According to r²SCAN, BaSi2 (P6/mmm) has a density of 4.286 g/cm^3, a ⟨d_NN⟩ of 2.747 angstrom, a cell parameter a of 4.113 angstrom, a c lattice constant of 5.116 angstrom and a mean distance d_avg of the 3 nearest atoms from the Si site of 2.375 angstrom. In experiments on it, a = 4.39, c = 4.83 Å (diffraction). In experiments on BaSi2 (orthorhombic BaSi2 type, Pnma), the density is 3.54 g/cm³. At the PBE level, ordered Sc0.25In0.25Al0.5N (P1, No. 1) (P1 ordering, 56% unlike pairs) shows a density of 4.413 g/cm^3, a ⟨d_NN⟩ of 1.956 angstrom, a cell parameter a of 6.141 angstrom, a length of lattice vector b of 6.796 angstrom and a c lattice constant of 8.385 angstrom.